Task: estimate the PET-OMAD-S (machine-learned potential) result for ScLa₂Y [P4/mmm] (remark: doubtful: it relaxed to a cell whose proportions differ from the given one's by over 8%).
Answer: modulus of rigidity (Hill average) 9.83 GPa, polycrystalline Young's modulus (Hill) 26.84 GPa, elastic stiffness constant C11 53.20 GPa, elastic stiffness constant C12 25.85 GPa, elastic stiffness constant C13 23.93 GPa and elastic stiffness constant C33 45.22 GPa

Task: estimate the BEEF-vdW result for Ca₂Fe₄B₄ON [Cmmm].
Answer: volume 10.8 Å^3/atom

Q: What does r2SCAN give for AlB₅N₆ [P3m1] (biaxially strained by +0.75% in the (0001) plane)?
A: The perpendicular strain ε_⊥ along the (0001) normal is -0.126 %.

Task: estimate the r²SCAN+D3(BJ) result for In2Al3As5 [I-4m2] (at 1 GPa).
Answer: computed E_g 1.49 eV

Task: estimate the BEEF-vdW result for BaAg2HfSe3S [P1].
Answer: ΔE_f -1.09 eV atom⁻¹

Q: What does r2SCAN give for Zn6S3Te2Se [C2]?
A: The volumetric mass density is 4.970 g/cm^3, the average nearest-neighbor distance ⟨d_NN⟩ is 2.417 Å, the cell parameter a is 12.68 Å, the b-axis length is 5.683 Å, the cell parameter along the c axis is 8.033 Å and the conventional unit cell angle β is 108.2 °.

In experiments on Al4SiO8 (mullite, Pbam), the band gap is 7.7 eV (single crystal, 2:1-mullite).
Task: estimate the HSE06 result for Al4SiO8 [C2/m].
Answer: computed E_g 6.63 eV

Task: estimate the r²SCAN+D3(BJ)-ATM result for KRbLaBiSe₄ [P2/m] (remark: doubtful).
Answer: direction-averaged hole mass m_h (harmonic mean) 0.868 m_e

Task: estimate the HSE06 result for Sr2Mn3As2O2 [I-4m2] (on the lattice of Ba2Mn3As2O2).
Answer: net spin moment 0.56 μ_B/atom

As measured, unstrained ZnSnSb2 (chalcopyrite, I-42d) has a band gap of 0.4 eV (298 K).
Q: What does HSE06 give for chalcopyrite-type ZnSnSb₂ (biaxially strained by +0.75% in the (110) plane)?
A: The computed E_g is 0.38 eV.

Task: estimate the HSE06 result for HfTi₂InC [P4/mmm].
Answer: elastic stiffness constant C33 343.0 GPa, elastic stiffness constant C44 81.34 GPa, ν_H 0.242, isotropic aggregate V_P 5.950 km s⁻¹, speed of sound (shear waves, polycrystal) 3.473 km s⁻¹ and elastic Debye temperature θ_D 454.3 K

Q: What does HSE06 give for CaAuZn₃ [I4mm]?
A: The minimum optical phonon frequency ω_min at the Γ point (imaginary modes negative) is 75.76 cm⁻¹.

Task: estimate the TM result for B₂AsSb [P4̄m2] (shear strain of +3% between the [100] and [001] directions).
Answer: strain-induced change in total energy 5.224 meV/atom and stress in shear 3.591 GPa

Q: What does r2SCAN give for MgHg2Te3 [I-4m2]?
A: The volume is 34.9 Å^3/atom.

Task: estimate the LDA result for InB₄P₄Sb [I4̄].
Answer: ΔE_f -0.09 eV atom⁻¹

As measured, InAs0.6Sb0.4 (random alloy without CuPt ordering, F-43m) has a band gap of 0.12 eV (film, 13 K, photoluminescence).
Task: estimate the HSE06 result for In₅As₃Sb₂ [R3m].
Answer: computed E_g 0.00 eV

Task: estimate the PBEsol on HSE06 bands + SOC result for ZrPtGe [F4̄3m] (biaxially strained by -1.5% in the (001) plane).
Answer: electron mobility averaged over all directions at 300 K 65.84 cm²/Vs, average electron mobility in the strained plane at 300 K 62.81 cm²/Vs, electron mobility perpendicular to the strained plane at 300 K 71.92 cm²/Vs, directionally averaged hole mobility at 300 K 268.8 cm²/Vs, hole mobility at 300 K averaged over directions in the strained plane 287.7 cm²/Vs and p-type carrier mobility at 300 K, perpendicular to the plane of applied strain 231.0 cm²/Vs

Q: What does HSE06 give for Lu₃ScS₈ [P1] (cell parameters taken from YLu₃S₈)?
A: The computed E_g is 2.80 eV.

Task: estimate the PET-OMat-S (machine-learned potential) result for Rb₂AcBiS₄ [P2/m] (at p = 4 GPa).
Answer: minimum optical phonon frequency ω_min at the Γ point (imaginary modes negative) 42.03 cm⁻¹

Q: What does DD-r²SCANH give for SO₂Cl₂ [Fdd2] (at p = 6 GPa)?
A: The computed minimum direct band gap is 7.320 eV.

Task: estimate the r2SCAN result for Ca₂Cu₂AsSb [P6̄m2] (biaxially strained by -1.2% in the (101̄0) plane).
Answer: volume 21.3 Å^3/atom

Task: estimate the r²SCAN+rVV10 result for GaInAl2O6 [P-3m1].
Answer: volume 10.1 Å^3/atom

Q: What does r2SCAN give for Al2AsSb [C222]?
A: The volume is 26.0 Å^3/atom.

Task: estimate the r2SCAN result for wurtzite-kesterite Cu₂ZnSiS₄.
Answer: minimum optical phonon frequency ω_min at the Γ point (imaginary modes negative) 69.85 cm⁻¹, ε_∞ (isotropic average) 6.738 and long-wavelength refractive index n_∞ averaged over polarisation directions 2.596